First-principles data

* rock-salt titanium nitride [Fm-3m]: rVV10 aggregate shear modulus 180 GPa, E_iso 442 GPa, Poisson coefficient ν in the isotropic approximation 0.228, C11 561 GPa, C12 126 GPa, C13 126 GPa [lab value: shear modulus 173 GPa (Brillouin scattering), Young's modulus 440 GPa, Poisson's ratio 0.19 (cubic), C11 625 GPa (cubic), C12 165 GPa (cubic)]
* chalcopyrite copper indium diselenide: optB86b-vdW cell volume per atom 24.9 Å3/atom [lab value: volume 24.26 Å³/atom (diffraction)]